Calculated properties

Compound  Space group  System  Theory  Remark  Result  experimental value
MoSTe  -  atomically thin sheet  GGA-PBE  doubtful  VBM depth below vacuum 4.41 eV  -
GeSi<sub>4</sub>C<sub>5</sub>  No. 119  +2.4% strain applied along the [110] axis  GFN1-xTB (tight binding)  -  atomic volume 11.6 A^3/atom  -
Ni<sub>2</sub>CoMn  No. 47  +1.5% biaxial strain in (010), no Poisson relaxation  GGA-PBEsol  -  net spin moment 0.00 μ_B/atom  -
Li2SbNbO6  R-3  -1% uniaxial strain along [11-20]  HSE06@PBE  -  calculated band gap 4.75 eV  -
TiHfS<sub>4</sub>  No. 11  -  GGA-PBE  -  enthalpy of formation -1.32 eV per atom  -
KCsHCl  No. 99  +2.4% strain applied along the [001] axis  SevenNet-l3i5 (machine-learned potential)  -  atomic volume 34.6 A^3/atom  -
Fe<sub>2</sub>CuAuP<sub>2</sub>  No. 115  -  MACE-MPA-0 (machine-learned potential)  -  enthalpy of formation 0.14 eV per atom  -
Cu2ZnGeSe4  I-4  -  GGA-PBE  -  calculated band gap 0.00 eV  band gap = 1.38 eV (powder, diffuse reflectance)
ZrSi2O6  C222  at 12 GPa  GGA-PBE  -  m<sub>e</sub>* 0.77 m_e  -
Hg<sub>2</sub>GeSe<sub>4</sub>  No. 42  -  LDA  -  relative energy E<sub>rel</sub> (reference: I-4 ordering) 25.58 meV/atom  -
Nb2VN3  C2/m  +2% biaxial strain in the (001) plane  r²SCAN  -  electronic DOS in a window of about ±0.4 eV centered on the Fermi energy 0.268 states/eV per atom; E(ε) − E(0) 15.54 meV/atom; average of the two in-plane principal stresses (tension taken as positive) 12.27 GPa  -
PbTiBa<sub>2</sub>O<sub>6</sub>  No. 38  -1.5% strain applied along the [100] axis  r2SCAN+rVV10  -  m<sub>e</sub>* 0.55 m_e  -
SnGe2Te3  P-3m1  -  PET-OMat-S (machine-learned potential)  -  atomic volume 28.9 A^3/atom  -
BiSbSe<sub>3</sub>  No. 12  -  PET-OMat-S+D3(BJ) (machine-learned potential)  -  enthalpy of formation -0.34 eV per atom  -
InAu2N  P4/mmm  -  GGA-PBEsol  -  atomic volume 22.3 A^3/atom  -
In2AlNP2  P3m1  -  MACE-MPA-0 (machine-learned potential)  -  enthalpy of formation -0.17 eV per atom  -
Ba3Ta2VO9  P-3m1  -  r²SCAN  -  net spin moment 0.20 μ_B/atom  -
AlScBi<sub>2</sub>O<sub>6</sub>  No. 146  cell parameters taken from Bi<sub>2</sub>FeAlO<sub>6</sub>  GGA-PBEsol  -  ⟨d<sub>NN</sub>⟩ 2.003 Å; mean bond length between the Sc site and its 6 nearest neighbours 2.069 Å  -
NbTa<sub>3</sub>O<sub>10</sub>  No. 38  -  GGA-PBEsol  -  atomic volume 17.2 A^3/atom  -
rhombohedral WS<sub>2</sub>  -  +1.2% [1-100]/[0001] shear strain  PBE+D3(BJ)  -  wavenumber of the lowest-lying optical phonon at the Brillouin zone centre (negative if imaginary) 295.7 cm-1  -
tetragonal TiPbO<sub>3</sub>  -  biaxially strained by +2% in the (110) plane  MACE-MPA-0 (machine-learned potential)  -  E(ε) − E(0) 5.879 meV/atom; average of the two in-plane principal stresses (tension taken as positive) 3.182 GPa  -
AlTi  No. 129  +2% strain applied along the [110] axis  PET-MAD-S 1.6 (machine-learned potential)  doubtful: it relaxed to a cell whose proportions differ from the given one's by over 8%  atomic volume 16.6 A^3/atom  -
WTa<sub>3</sub>Hf<sub>2</sub>C<sub>6</sub>  No. 5  -  SevenNet-l3i5 (machine-learned potential)  -  modulus of rigidity (Hill average) 147.3 GPa; E<sub>VRH</sub> 376.8 GPa  -
HfZrGe2O8  I-4  -1.5% uniaxial strain along [001]  MACE-MPA-0 (machine-learned potential)  -  atomic volume 10.6 A^3/atom  -